Simulation summary

HSEsol predicts that the Cd1 Pb1 Se1 Te1 (11-20) surface in R3m (8.5 Å film) has a calculated band gap of 1.46 eV.

SCAN gives a neutral Cu interstitial in B2Te5 in I4/m (28-atom cell, Te-rich) (remark: doubtful: it includes the strain energy of another functional's geometry) a formation energy of 0.86 eV.

PET-OMAD-S (machine-learned potential) predicts that Ge2 Si3 Sn1 in P3m1 has a bulk modulus of 68 GPa.

revTPSS predicts that an isolated sheet of As1 Bi3 Sb2 Se3 Te6 (remark: doubtful) has an ionization potential of 5.56 eV.

DFT (PBEsol) predicts that a (11-20) slab of strontium lead telluride SrPbTe2 in R-3m (7.1 Å film) has an electron affinity of 3.51 eV.

r2SCAN meta-GGA predicts that the tantalum niobium oxide TaNb3O10 in P1 (remark: doubtful: it includes the strain energy of another functional's geometry) has a formation energy of -2.94 eV per atom.

RPBE predicts that the B2 CoAl (110) surface in Pm-3m (16.2 Å film) has a density of states within about 0.2 eV of the Fermi level of 0.485 states/eV per atom.

DFT (PBE) predicts that an isolated sheet of Ge4 H1 has an ionization potential of 4.37 eV.

r2SCAN meta-GGA gives the lithium indium tungsten oxide LiInW2O6 in Fm-3m (remark: doubtful: the cell and its end members may not have kept one structure) an energy of mixing from LiWO3 and InWO3 in the R-3c structure of 55.51 meV/atom.

DFT (PBEsol) predicts that the (11-20) surface of CdZnSe2 in R3m (4.1 Å film) has a calculated band gap of 2.11 eV. In experiments on bulk CdZnSe2 (alloy, F-43m), the band gap is 2.1 eV (experimental value quoted from Adachi's 2009 compilation).

HSE06 hybrid DFT gives 2H beta-GaSe a calculated widest gap near the Fermi level of 1.729 eV and a calculated gap between filled and empty levels of 1.729 eV. In the lab, it shows a band gap of 2.0 eV.

DFT (PBEsol) gives InGa2Al3As6 in P1 a lattice constant a of 4.060 Å, a lattice constant b of 7.034 Å and a lattice constant c of 10.74 Å.

DFT (PBEsol) gives a neutral S vacancy in cesium lanthanum sulfide CsLaS2 in R-3m (under +2% of biaxial strain in the (0001) plane (on the ordered crystal's own axes), 28-atom cell, from the pure elements) a formation energy of 4.57 eV.

HSE06@PBE predicts that an isolated sheet of Mo1 S3 Te1 W1 (remark: doubtful) has an electron affinity of 3.95 eV.

DFT (PBEsol) gives a Ge-on-In substitution in indium gallium aluminum oxide In2GaAlO6 in P-6m2 (1 in 8) a lattice constant a of 3.276 Å, a lattice constant c of 11.99 Å, a mean distance from the doped site to its 6 nearest neighbours of 1.970 Å and a change in volume per atom of -0.813 %.

PBE+D3(BJ) gives a Bi-on-Te substitution (site 3 of 8) in titanium molybdenum telluride TiMo3Te8 in Pm (12.5% Bi) a density of states within about 0.4 eV of the Fermi level of 0.535 states/eV per atom.

HSE06@PBE predicts that the hafnium zirconium oxide HfZrO4 in I-4m2 has a calculated band gap of 5.99 eV.

rVV10 predicts that a sheet of GeBi2Te4 in R3m (1 layer) has a cleavage energy of 0.46 J/m².

DFT-LDA predicts that Bi2 Sb4 Te9 in C2/m (remark: doubtful: it includes the strain energy of another functional's geometry) has a formation energy of -0.15 eV per atom.

WC predicts that a Co-on-Pd substitution in intermetallic PdNi2 in P-3m1 (11.1% Co) has a density of states within about 0.4 eV of the Fermi level of 1.419 states/eV per atom, a spin polarisation near the Fermi level of -68.95 %, a net spin moment of the cell of 17.33 μB and a largest spin moment on one atom of 1.951 μB.

HSEsol gives the (100) surface of ZrO2 in P42/nmc (5.4 Å film) an electron affinity of 1.68 eV. Experiment gives ZrO2 (phase not stated) an electron affinity of 2.5 eV.

PET-OMat-S (machine-learned potential) gives the gallium aluminum antimonide GaAl3Sb4 in R3m a volume of 30.2 Å³ per atom.

HSE06@PBE gives an isolated sheet of cadmium tin chloride CdSnCl4 in C2/m (1 layer) an ionization potential of 7.34 eV.

DFT (PBEsol) predicts that a neutral Si vacancy (site 1 of 2) in kyanite (Al2SiO5) in P-1 (32-atom cell) has a net spin moment of the cell of 4 μB and a largest spin moment on one atom of 0.731 μB.